Simulation summary

NbFr2SeCl5 (space group I4mm, tetragonal) by revM06 => calculated direct band gap 4.587 eV
magnesium zinc oxide (Mg3ZnO4) (space group C2/m, monoclinic), -0.75% biaxial strain in the (100) plane by HSEsol => calculated direct band gap 5.610 eV
CaV2O6 (space group C2/m), -4.5% biaxial strain in the (001) plane, other dimensions held by DFT-PBEsol => calculated direct band gap 3.000 eV
indium vanadium selenide (In3VSe4) (space group I-43m, cubic) by DFT (LDA) => calculated direct band gap 1.055 eV
RbClF (space group I4/mmm, tetragonal) by PBEsol+SOC => calculated direct band gap 2.954 eV
SiP (space group R3m, rhombohedral), +1% uniaxial strain along [1-100] by HSE06+D3(BJ) => calculated direct band gap 2.641 eV [expt.: unstrained SiP (Cmc21): band gap 1.71 eV]
Ga3InP3As (space group R3m, rhombohedral), on the lattice of InGa3P3Sb by DFT-HSE06 => calculated direct band gap 1.197 eV
magnesium mercury selenide (Mg3HgSe4) (space group R-3m, rhombohedral) by DFT-r2SCAN => calculated direct band gap 0.963 eV
potassium aluminum sulfide (KAlS2) (space group I-4m2, tetragonal) by DFT-HSE06 => calculated direct band gap 4.005 eV
Sc2O2BrI (space group P4mm, tetragonal) by HSE06+D3(BJ) => calculated direct band gap 3.988 eV
indium gallium aluminum phosphide (InGa2AlP4) (space group R3m, rhombohedral) by HISS => calculated direct band gap 2.494 eV
lithium aluminum iodide (LiAlI4) (space group I-4, tetragonal) by DFT-HSE06 => calculated direct band gap 4.960 eV